With r²SCAN+rVV10, we obtain for CsKCeS3 (space group C2/c) a volume of 34.0 Å³/atom. With DFT-r2SCAN, we obtain for Al4Co2Ir (space group R-3m, rhombohedral) a volume of 13.4 Å³/atom. Calculations on BaF25Np6 (space group R-3m, rhombohedral) with r²SCAN+U yield a volume of 14.6 Å³/atom. Calculations on Pd2AlSn (space group P4/mmm) with DFT-r2SCAN yield a volume of 16.4 Å³/atom. Calculations on Br4GdLa3O4 (space group P4mm, tetragonal) with DFT-r2SCAN yield a volume of 22.0 Å³/atom. Calculations on Tb2RuOsP2O2 (space group P-4m2) with DFT-r2SCAN yield a volume of 15.7 Å³/atom. Calculations on Co2O8PaTh (space group I-4m2, tetragonal) with r²SCAN+U yield a volume of 13.9 Å³/atom. Calculations on CeMnRbTe3 (space group Cmcm, orthorhombic) with r²SCAN+rVV10 yield a volume of 36.3 Å³/atom. Calculations on La5CoBi2 (space group Pbam) with r²SCAN+rVV10 yield a volume of 31.6 Å³/atom. With DFT-r2SCAN, we obtain for Cs2NpO6Tl3 (space group C2/m, monoclinic) a volume of 22.4 Å³/atom. With DFT-r2SCAN, we obtain for In4Mg5Sn (space group P4/mmm, tetragonal) a volume of 22.8 Å³/atom. Calculations on Fe7N2Rh (space group Fm-3m, cubic) with DFT-r2SCAN yield a volume of 11.1 Å³/atom. With DFT-r2SCAN, we obtain for AlV6Zn (space group Amm2, orthorhombic) a volume of 14.0 Å³/atom. Calculations on C9H12CuN2O7 (space group P-1, triclinic) with r²SCAN+rVV10 yield a volume of 9.2 Å³/atom. Calculations on Ge5Mn6 (space group C2/m, monoclinic) with DFT-r2SCAN yield a volume of 14.9 Å³/atom. With DFT-r2SCAN, we obtain for AgVO3 (silver metavanadate) (space group Cmcm, orthorhombic) a volume of 16.6 Å³/atom. As measured, AgVO3 (C2/c) has a volume of 14.08 Å³/atom (diffraction).